r2SCAN meta-GGA gives anatase-type zirconium oxide a mass per unit volume of 4.75 g/cm^3, a signed distance to the hull of all other phases (positive above) of 48 meV per atom and a cohesive energy of 7.48 eV atom⁻¹. Measurements on ZrO2 (monoclinic, P21/c) find a density of 5.89 g/cm³ (298 K). Measurements on ZrO2 (phase not stated) find a cohesive energy of 7.573 eV per atom (heats of formation).
r2SCAN meta-GGA gives NbGa3 [I4/mmm] an average volume per atom of 15.7 Å³ per atom. In the lab, NbGa3 (I4/mmm) shows a volume of 15.69 Å³/atom (diffraction).
r2SCAN+rVV10 predicts that karrooite (magnesium dititanate) [Cmcm, orthorhombic] has a net magnetic moment μ of 0.00 μ_B/atom.
r2SCAN meta-GGA predicts that the Zr₃SnO₈(111) surface [P4̄3m, cubic] has a surface energy γ of 1.29 J/m2.
r2SCAN meta-GGA gives La3CuO [Cmcm] an elongation of the Wulff shape of 1.01, a flatness of the minimum-surface-energy crystal shape of 1.17, a percentage of total facet area from the dominant form in the equilibrium morphology of 21 %, a Wulff-averaged surface energy of 0.768 J/m2, a formation energy of a 5 nm nanoparticle of -1.097 eV atom⁻¹ and a sphericity (Wulff construction) of 0.94.
r2SCAN meta-GGA gives Hf₈O₁₅ [P1, triclinic] (NM calculation) a mass per unit volume of 10.07 g/cm^3 and a cohesive energy of 7.73 eV atom⁻¹.
r2SCAN meta-GGA gives V_{Zn}× in spinel ZnSc₂S₄ (zinc-rich environment) a formation enthalpy of 3.87 eV.
the study of a defect (r2SCAN, against HSE06's band edges, with one trapped carrier's self-interaction removed) gives Ca on Sc's site in B-type Sc2O3 [C2/m] a defect formation energy E_f (EF at midgap, most favorable chemical potentials) of 0.28 eV.